DFT results

When a neutral Te vacancy defect (VTe) (site 1 of 3) in ordered PbSe₀.₃₇₅Te₀.₆₂₅ [P2/m] (supercell of 32 atoms) is calculated with HSE06, the calculated widest gap near the Fermi level is 0.254 eV and the calculated gap between filled and empty levels is 0.254 eV.
We ran r2SCAN+rVV10 on BiLaO₂Te [I4mm] and found that its calculated widest gap near the Fermi level is 1.221 eV and its calculated gap between filled and empty levels is 1.221 eV.
We ran DD-RSH-CAM on S substituting for Se (next to 3 Be and 1 Mg) in MgBe2Se3 [Cc] (4.17% S) (remark: doubtful: the cell may not be fully relaxed) and found that its calculated widest gap near the Fermi level is 4.153 eV and its calculated gap between filled and empty levels is 4.153 eV.
When Ag₄Cu₄S₇SeTi₂ [C2] (dopants on nearby sites) is calculated with r2SCAN, the calculated widest gap near the Fermi level is 1.690 eV and the calculated gap between filled and empty levels is 1.690 eV.
When P incorporated on the O sublattice (PO) (site 2 of 3) in brownmillerite barium indate (1/20 substitution) is calculated with HSE06, the calculated widest gap near the Fermi level is 1.470 eV, the calculated gap between filled and empty levels is 1.470 eV, the net spin moment of the cell is 1 μB and the largest spin moment on one atom is 0.487 μB. Measurements on Ba2In2O5 (Ima2) find an optical gap of 2.94 eV (at an unstated temperature, by diffuse reflectance spectroscopy, on a polycrystal).
When S incorporated on the Te sublattice (STe) in B3 beryllium telluride (6.25% S doping) is calculated with PBEsol+D3(BJ), the calculated widest gap near the Fermi level is 3.045 eV and the calculated gap between filled and empty levels is 3.045 eV. When undoped BeTe (zinc blende, F-43m) is measured, the band gap is 2.8 eV (300 K, indirect, optical reflection).
We ran optB88-vdW on Ag incorporated on the Zn sublattice (AgZn) (site 1 of 2) in CdMgTe₄Zn₂ [I4̄] (1/8 substitution) and found that its calculated widest gap near the Fermi level is 1.221 eV and its calculated gap between filled and empty levels is 0.000 eV.
When cubic perovskite BZO is calculated with HSE06, the calculated widest gap near the Fermi level is 4.716 eV and the calculated gap between filled and empty levels is 4.716 eV. In the lab, it shows a band gap of 5.3 eV (cubic perovskite).
When neutral P on the Ga site (PGa) (site 2 of 4) in AlGa₄P₃Sb₂ [Cm] (supercell of 30 atoms) is calculated with HSE06, the calculated widest gap near the Fermi level is 0.877 eV and the calculated gap between filled and empty levels is 0.877 eV.
We ran r2SCAN+D3(BJ) on neutral Ag on the Na site (AgNa) in Ag₃NaS₂ [Fd3̄m] (supercell of 24 atoms) and found that its calculated widest gap near the Fermi level is 0.758 eV and its calculated gap between filled and empty levels is 0.758 eV.
We ran HSE06 on a neutral Mg vacancy defect (VMg) in H₆Mg₂Sr [P4/mmm] (supercell of 72 atoms) (remark: doubtful: the moment doesn't fit the electron count, so bands are partly filled on this k-mesh) and found that its calculated widest gap near the Fermi level is 1.788 eV, its calculated gap between filled and empty levels is 0.000 eV, its net spin moment of the cell is 1 μB and its largest spin moment on one atom is 0.347 μB.
We ran HSE06 on In2Ge2O7 [Fd-3m] and found that its calculated widest gap near the Fermi level is 3.090 eV and its calculated gap between filled and empty levels is 3.090 eV. In the lab, In2Ge2O7 (C2/m) shows a band gap of 4.43 eV.